InSb was studied in DFT (PBEsol), where its volume equals 34.7 Å³/atom. Experiment gives it a volume of 33.98 Å³/atom (diffraction).